First-principles data

At the r2SCAN meta-GGA level, orthorhombic CuCoGeO$_{4}$ (Imma, No. 74) shows a maximum site-projected spin moment of 2.820 μ_B.
At the r²SCAN+rVV10 level, cubic MnAl (Pm$\bar{3}$m, No. 221) shows a maximum site-projected spin moment of 3.254 μ_B. As measured, MnAl (τ, P4/mmm) has an ordered moment of 1.94 μB (for Mn).
At the LDA+U level, cubic PbCaFeTaO$_{6}$ (F$\bar{4}$3m, No. 216) (under 12 GPa) shows a maximum site-projected spin moment of 4.144 μ_B.
At the r2SCAN meta-GGA level, triclinic Mn$_{3}$Sn$_{3}$GeO$_{8}$ (P1, No. 1) shows a maximum site-projected spin moment of 4.460 μ_B.
At the PBE+U level, V3AsO7 (R3m) shows a maximum site-projected spin moment of 1.940 μ_B.
At the DFT (PBE) level, hexagonal Hf$_{2}$V$_{3}$Si (P6$_{3}$/mmc, No. 194) shows a maximum site-projected spin moment of 0.000 μ_B.
According to DFT (PBE), tetragonal EuZn$_{2}$Ge$_{2}$ (I4/mmm, No. 139) (fixed EuNi$_{2}$Ge$_{2}$ cell) has a maximum site-projected spin moment of 6.538 μ_B.
At the PBEsol+U level, a sheet of HgNiCl$_{4}$ shows a maximum site-projected spin moment of 1.726 μ_B.
At the r2SCAN meta-GGA level, rutile-type NiF$_{2}$ ((001) plane strained biaxially by +0.8%) shows a maximum site-projected spin moment of 1.740 μ_B, an energy relative to the unstrained structure of 0.572 meV/atom and an average in-plane stress (σ$_{xx}$ + σ$_{yy}$)/2 (tensile > 0) of 1.470 GPa. Experimentally, unstrained NiF2 (tetragonal, P42/mnm) has an ordered moment of 2 μB (for Ni, 23 K).
At the DFT (PBEsol) level, CoF2 (P42/mnm) shows a maximum site-projected spin moment of 2.559 μ_B. When it is measured, the ordered moment is 2.57 μB (for Co, at a low temperature).
At the r2SCAN meta-GGA level, orthorhombic Na$_{2}$LuCoF$_{7}$ (Imma, No. 74) shows a maximum site-projected spin moment of 2.750 μ_B.
At the HSE03 level, rhombohedral MgNiO$_{2}$ (R$\bar{3}$m, No. 166) shows a maximum site-projected spin moment of 1.701 μ_B.
According to r2SCAN meta-GGA, a sheet of NiO8Cl2 has a maximum site-projected spin moment of 1.703 μ_B.
At the HSEsol level, Ca2HfRuO6 (P4/mmm) (remark: doubtful) shows a maximum site-projected spin moment of 1.238 μ_B.
At the DFT-LDA level, a sheet of Ge$_{2}$MoCrTe$_{6}$ shows a maximum site-projected spin moment of 2.912 μ_B.
According to DFT (PBE), a sheet of SnGeRhVTe$_{6}$ (in-plane ε$_{xx}$ = ε$_{yy}$ = +4.8%) has a maximum site-projected spin moment of 1.840 μ_B, an energy relative to the unstrained structure of 37.44 meV/atom and an average in-plane stress σ$_{2D}$ (+ tensile, − compressive) of 2.765 N/m.
According to PBEsol+U, hexagonal RbNiBr$_{3}$ (P6$_{3}$/mmc, No. 194) (fixed RbNiCl$_{3}$ cell) has a maximum site-projected spin moment of 1.571 μ_B.
According to WC, tetragonal MnFe$_{2}$Al (I4/mmm, No. 139) has a maximum site-projected spin moment of 2.246 μ_B.
According to r2SCAN meta-GGA, monoclinic RbCoGe$_{3}$O$_{8}$ (C2, No. 5) has a maximum site-projected spin moment of 3.000 μ_B.
According to PBE+U, AgMnF₅ (Immm, No. 71) has a maximum site-projected spin moment of 3.540 μ_B.
At the HSE06 hybrid DFT level, triclinic CuWO$_{4}$ shows a maximum site-projected spin moment of 0.766 μ_B. As measured, CuWO4 (P-1) has an ordered moment of 0.67 μB (for Cu).
At the rev-vdW-DF2 level, RuBiCl (P3m1) (on the lattice of NbBiCl) shows a maximum site-projected spin moment of 1.606 μ_B.
According to RPBE, Ba₂LaRuO₆ (barium lanthanum ruthenium oxide) (P1̄, #2) (P = 5 GPa) has a maximum site-projected spin moment of 1.929 μ_B. As measured, Ba2LaRuO6 (P-1) at ambient pressure has an ordered moment of 1.96 μB (powder, for Ru, neutron diffraction).
At the HSE06 hybrid DFT level, tetragonal RuWO$_{5}$ (I4mm, No. 107) (+2.25% shear, axes [100] and [001]) shows a maximum site-projected spin moment of 1.016 μ_B.